* ordered MoS0.5Se0.5Te (P3m1, no. 156): GW (G₀W₀@r²SCAN) calculated smallest direct gap 1.357 eV
* SOBr2 (P2_1/m, no. 11): RS-DDH calculated smallest direct gap 4.239 eV
* SiSSe (P21/c), +1% uniaxial strain along [001]: LC-ωPBE calculated smallest direct gap 8.964 eV, median energy of the optical transitions 13.03 eV
* AuAlSiO4 (I-4, no. 82): HSE06 calculated smallest direct gap 2.665 eV
* orthorhombic MgSiN2 (Pna21), +1.6% uniaxial strain along [001], other dimensions held: HSE06 calculated smallest direct gap 5.849 eV, hole mass (harmonic mean over directions) 1.356 m_e, energy relative to the unstrained cell 2.852 meV/atom, uniaxial stress, positive in tension 5.514 GPa [experimental value: MgSiN2 (Pna21): smallest direct gap = 6.35 eV (film, optical transmittance)]
* PbCdSSe (R-3m, no. 166): HSE06 calculated smallest direct gap 1.325 eV
* C5H8F4N2O (C2/c, no. 15), at 0.5 GPa: HSE06+D3(BJ) calculated smallest direct gap 6.416 eV
* chalcopyrite zinc silicon phosphide, -0.8% biaxial strain in the (001) plane: LDA calculated smallest direct gap 1.298 eV [experimental value: unstrained ZnSiP2 (I-42d): smallest direct gap = 2.96 eV (300 K, electroreflectance)]
* SnPtS3Se (Pm, no. 6): vdW-DF-cx calculated smallest direct gap 1.251 eV
* PdS6Br2 (P-1, no. 2): SOGGA11-X calculated smallest direct gap 4.024 eV
* CdTiCl6 (R-3, no. 148): HSE06 calculated smallest direct gap 3.084 eV, median energy of the optical transitions 6.827 eV
* ordered Si0.5Ge0.5 (Pnnm, no. 58): r²SCAN calculated smallest direct gap 0.907 eV
* CaNb2S6 (C2/m, no. 12): N12-SX calculated smallest direct gap 1.991 eV
* BiInS3 (R3m, no. 160), on the lattice of BiInSe3: HSE06+D3 calculated smallest direct gap 1.983 eV [experimental value: BiInS3 (Pnma): band gap = 1.3 eV (film, 500 nm, optical absorption)]
* ordered AgSn0.5Si0.5Te2 (P1, no. 1), +4.5% uniaxial strain along [010], other dimensions held: r²SCANh calculated smallest direct gap 0.912 eV
* C5FeO5 (C2/c, no. 15), at 1.5 GPa: HSE06+D3 calculated smallest direct gap 4.841 eV
* ordered GeZnSe0.5Te1.5 (P3m1, no. 156): r²SCAN+rVV10 calculated smallest direct gap 0.195 eV
* SnZnSeTe (P6_3mc, no. 186): GLLB-SC calculated smallest direct gap 1.117 eV
* MgPb2Sn3Te5Se (Cm): HSE06 calculated smallest direct gap 1.044 eV
* Hf3SnS5Se3 (P3m1): GW (G₀W₀@r²SCAN) calculated smallest direct gap 1.937 eV
* n-decane (C10H22), at 2 GPa: rVV10 calculated smallest direct gap 6.702 eV
* KNbO3 (Amm2), +1.5% shear strain between [001] and [100]: HSE06 (remark: doubtful: the cells may differ in a second way, such as a distortion that only some of them made, so their differences needn't come from the stated change) calculated smallest direct gap 4.622 eV
* CaZnSiGeN4 (I-4, no. 82), -1% biaxial strain in the (001) plane: r²SCAN50 calculated smallest direct gap 7.029 eV
* ordered ZnSiP0.5SbAs0.5 (C2, no. 5): PBEsol calculated smallest direct gap 0.341 eV